Crystal	Space group	measured	Functional	Volume [Å³/atom]
Cs<sub>3</sub>As	I4/mcm	Cs3As (P63cm): volume 46.77 Å³/atom (293 K, diffraction)	r2SCAN+rVV10	44.2